DFT results

Crystal & Symmetry & System & Functional & Remark & Result & observed \\
\hline
lead niobium titanium oxide (Pb$_2$NbTiO$_6$) & P4/mmm, No. 123 & +3% uniaxial strain along [110] & LDA & - & density of states N(E) averaged over approximately E$_F$ ± 0.2 eV 0.258 states/eV per atom; highest spin moment of any atom 0.000 Bohr magnetons & - \\
Ca$_2$O$_4$Si & P2$_1$/c, No. 14 & -3% uniaxial strain along [100] & MACE-MPA-0+D3(BJ) (machine-learned potential) & - & atomic volume 13.5 Å³/atom & unstrained Ca2O4Si (P21/c): volume = 12.38 Å³/atom (diffraction) \\
Pb2HfTiO6 & Fm-3m & - & LDA & - & calculated direct band gap 2.470 eV & - \\
HfZr2NbSe8 & Pmm2 & - & PBEsol & - & atomic volume 22.6 Å³/atom & - \\
In3GaSe4 & I-42m & - & LDA & without LO-TO splitting & highest Γ-point phonon frequency 254 cm⁻¹ & - \\
alpha-H$_2$LiN & I$\bar{4}$, No. 82 & at 6 GPa & PBEsol & without LO-TO splitting & highest Γ-point phonon frequency 3394 cm⁻¹ & H2LiN (I-4) at ambient pressure: highest zone-centre phonon = 3310 cm⁻¹ (powder, FT-IR transmission) \\
Au-Cu-Sn compound AuCu$_3$Sn$_4$ & C2/m, No. 12 & +1.6% biaxial strain in the (001) plane, other dimensions held & PBEsol & - & density of states N(E) averaged over approximately E$_F$ ± 0.2 eV 0.330 states/eV per atom; strain energy per atom 6.239 meV per atom; average in-plane stress (σ$_{xx}$ + σ$_{yy}$)/2 (tensile > 0) 3.064 GPa & - \\
lanthanum yttrium aluminum oxide (LaYAl$_2$O$_6$) & R32, No. 155 & - & GW (G₀W₀@PBE) & - & calculated band gap 6.92 eV & - \\
hexagonal Gd$_2$O$_3$ & P$\bar{3}$m1, No. 164 & -3% uniaxial strain along [1-100] & PBEsol & - & calculated band gap 2.99 eV & unstrained Gd2O3 (cubic, Ia-3): band gap = 5.4 eV \\
Pt-Au compound Pt$_3$Au & Pm$\bar{3}$m, No. 221 & - & EAM (force field) & - & atomic volume 15.5 Å³/atom & - \\
zirconium molybdenum nitride (ZrMoN$_2$) & P$\bar{6}$m2, No. 187 & - & PET-OMat-S (machine-learned potential) & - & atomic volume 12.9 Å³/atom & - \\
Be$_2$S$_4$SeZn$_3$ & R3m, No. 160 & - & r2SCAN & - & calculated band gap 3.38 eV & - \\
C$_2$HfSi & P3m1, No. 156 & - & HSE06 & - & calculated band gap 1.58 eV & - \\
Cu3PbO4 & Cm & on the lattice of Sn3PbO4 & rev-vdW-DF2 & - & mean nearest-neighbor separation 1.919 Å; average first-shell bond length around the Cu site 2.111 Å & - \\
Bi3SbSeTe5 & Cm & +2% biaxial strain in the (100) plane & PBE+D3(BJ) & - & strain energy per atom 5.082 meV per atom; average in-plane stress (σ$_{xx}$ + σ$_{yy}$)/2 (tensile > 0) 1.245 GPa & - \\
VSiC2 & P63mc & - & PBEsol & - & atomic volume 10.8 Å³/atom & - \\